Computed values

We ran GFN1-xTB (tight binding) on C$_5$Si$_7$ (P3m1, no. 156) and found that its volume is 12.9 Å³/atom.
We ran rigid-ion Morse (force field) on stannic oxide (I4/m, no. 87) and found that its volume is 15.1 Å³/atom. In experiments on SnO2 (P42/mnm), the volume is 11.91 Å³/atom (diffraction).
We ran r²SCAN on NbVTiN$_3$ (P3m1, no. 156) and found that its volume is 9.6 Å³/atom.
When ZnNdSbO (P4/nmm, no. 129) (+1.5% (001) biaxial strain) is calculated with DFT-LDA, the volume is 19.4 Å³/atom.
When GeSi$_2$O$_6$ (C222, no. 21) (+0.5% (001) biaxial strain) is calculated with PET-OMat-S (machine-learned potential), the volume is 14.9 Å³/atom.
We ran SevenNet-l3i5+D3(BJ) (machine-learned potential) on LiNa$_3$S$_4$ (P$\bar{3}$m1, no. 164) (-2.4% (0001) biaxial strain) and found that its volume is 18.8 Å³/atom.
We ran GGA-PBE on Co$_9$PtFeMn (P3m1, no. 156) (+1% (0001) biaxial strain) and found that its volume is 11.8 Å³/atom.
We ran MACE-MPA-0+D3(BJ) (machine-learned potential) on BiAsSTe$_2$ (R3m, no. 160) and found that its volume is 28.8 Å³/atom.
We ran GGA-PBE on TiCoSi (P-62m) (-2.4% biaxial strain in the (11-20) plane) and found that its volume is 12.6 Å³/atom.
When ZrTiSi$_4$ (F222, no. 22) is calculated with PET-OMAD-S (machine-learned potential), the volume is 15.1 Å³/atom.
We ran MACE-MPA-0 (machine-learned potential) on TiZrGe$_2$ (Pmma, no. 51) (remark: doubtful) and found that its volume is 17.8 Å³/atom.
We ran r²SCAN on B2 CoGa (Pm-3m) and found that its volume is 11.6 Å³/atom. In experiments on it, the volume is 11.92 Å³/atom (diffraction).